DFT results

Q: What does r²SCAN+SOC give for ZrSi7C3Ge5 (space group R3m) (remark: doubtful: it includes the strain energy of another functional's geometry)?
A: The energy of formation is 0.22 eV per atom.

Task: estimate the HSE06 result for CsHTe (space group P2_1/m).
Answer: volume 41.2 Å³ per atom

Task: estimate the HSE06 result for TaCo4Al5 (space group P4/mmm) (+0.5% biaxial strain in the (001) plane).
Answer: volume 12.2 Å³ per atom

Task: estimate the HSE06 result for LaAlSiO (space group P63mc) (at 7.5 GPa).
Answer: calculated smallest direct gap 1.604 eV and hole mass (harmonic mean over directions) 0.716 m_e

Task: estimate the PET-OMAD-S (machine-learned potential) result for NbVRu3Si2 (space group R3m).
Answer: elastic constant C44 91.13 GPa, Poisson's ratio (Hill average) 0.311, longitudinal speed of sound in a polycrystal 6.570 km/s, transverse speed of sound in a polycrystal 3.441 km/s and elastic Debye temperature 472.1 K

Task: estimate the r2SCAN result for ScSbTe (space group P4/nmm).
Answer: calculated band gap 0.00 eV

Q: What does HSE12s give for MnAl4 (space group I4/m)?
A: The net moment is 0.79 μB per atom.

Q: What does PBEsol+DMFT give for HfZr2VN4 (space group Cm)?
A: The largest lasting moment of a d shell in the paramagnet is 1.989 μB and the largest instantaneous moment of a d shell is 2.452 μB.

Q: What does PBEsol give for BaSrZrTiO6 (space group F-43m) (uniaxial strain ε = +1.5% along [001])?
A: The volume is 13.3 Å³ per atom.

Task: estimate the HSE06 result for Mg4ZnCdO6 (space group C2).
Answer: energy of formation -2.26 eV per atom

Task: estimate the PBEsol result for orthorhombic inverse perovskite Ca3SiO (space group Pnma) (uniaxial strain ε = -2.25% along [100]).
Answer: volume 20.0 Å³ per atom
Measurements on unstrained Ca3SiO (Pnma) find a volume of 20.98 Å³/atom (diffraction).

Task: estimate the LDA result for Sr4Cu4TeSSe4 (space group P-1).
Answer: calculated smallest direct gap 0.801 eV

Q: What does SevenNet-l3i5 (machine-learned potential) give for FeCo3Ge (space group Cmcm) (at 4 gigapascals)?
A: The volume is 11.3 Å³ per atom.

Task: estimate the PET-MAD-S 1.6 (machine-learned potential) result for Hg5Se4Te (space group R3m).
Answer: lowest optical phonon at the zone centre (negative if imaginary) 16.00 cm⁻¹

Q: What does rVV10 give for C10Br8 (space group P2_1/c)?
A: The mean electron mass is 1.23 electron masses.

Task: estimate the SevenNet-0 (machine-learned potential) result for CaAuBi (space group P63/mmc).
Answer: lowest optical phonon at the zone centre (negative if imaginary) -38.67 cm⁻¹

Q: What does PBE0-1/3 give for Ba4Au2SbP (space group P2/m)?
A: The calculated band gap is 1.59 eV.

Task: estimate the PBEsol result for CdHgSSe (space group R3m).
Answer: energy of formation -0.37 eV per atom

Task: estimate the PBEsol result for NaAgC2N2 (space group R-3m).
Answer: hole mass (harmonic mean over directions) 1.923 m_e, shear modulus (Hill average) 5.57 GPa, Young's modulus (Hill average) 15.42 GPa, elastic constant C11 21.48 GPa and elastic constant C12 7.45 GPa

Task: estimate the GFN1-xTB (tight binding) result for NbRu8 (space group I4/mmm).
Answer: volume 14.3 Å³ per atom

Task: estimate the HSE03 result for CdSnBr6 (space group P-3) (remark: doubtful: it includes the strain energy of another functional's geometry).
Answer: energy relative to the R-3 order -11.67 meV/atom

Q: What does PBEsol give for Ag7Sn (space group Fmmm)?
A: The density of states within about 0.2 eV of the Fermi level is 0.250 states/eV per atom.

Task: estimate the r²SCAN+rVV10 result for PdGa2F8 (space group C2/m) (at 1 GPa).
Answer: lattice constant a 11.15 Å, lattice constant b 5.138 Å, lattice constant c 4.700 Å, density 5.324 g/cm³, mean distance to the nearest neighbour 1.872 Å and shortest distance from Ga to its first shell of neighbours 1.774 Å

Task: estimate the MACE-MPA-0 (machine-learned potential) result for Ni3In2Bi (space group P6/mmm) (under biaxial strain of +1.5% in the (0001) plane).
Answer: volume 18.5 Å³ per atom

Q: What does r2SCAN give for VMo2NbSe8 (space group P2/m)?
A: The energy of formation is -0.56 eV per atom.

Task: estimate the WC result for AuVS2 (space group R-3m) (at 20 gigapascals).
Answer: volume 14.3 Å³ per atom
Experiment gives AuVS2 (P63/mmc) at ambient pressure a volume of 16.49 Å³/atom (diffraction).

Q: What does PBEsol+D3 give for CF4 (carbon tetrafluoride) (space group Cmc2_1) (at 3 gigapascals)?
A: The mean electron mass is 1.47 electron masses.

Task: estimate the HSE06 result for Sr6LiMgIn4 (space group C2/m) (uniaxially strained by -1.5% along [100], zero transverse strain).
Answer: calculated band gap 0.00 eV

Q: What does WC give for Mo2NiCo (space group P4/mmm) (remark: doubtful)?
A: The density of states within about 0.2 eV of the Fermi level is 0.912 states/eV per atom and the mean Fermi velocity is 3.238 10⁵ m/s.

Q: What does HSE06+D3 give for TeAsI (space group C2/m)?
A: The lattice constant a is 14.08 Å, the lattice constant b is 4.037 Å, the lattice constant c is 9.139 Å, the density is 5.690 g/cm³, the mean distance to the nearest neighbour is 2.767 Å and the β of the conventional cell is 132.3 °.

Task: estimate the MACE-MPA-0+D3(BJ) (machine-learned potential) result for CSe2 (carbon diselenide) (space group P4_2/mnm) ([110]–[001] shear strain: +2.25%).
Answer: energy relative to the unstrained cell 0.132 meV/atom and shear stress 0.066 GPa

Task: estimate the PET-OMat-S (machine-learned potential) result for HfPtIn5 (space group P4/mmm).
Answer: energy of formation -0.19 eV per atom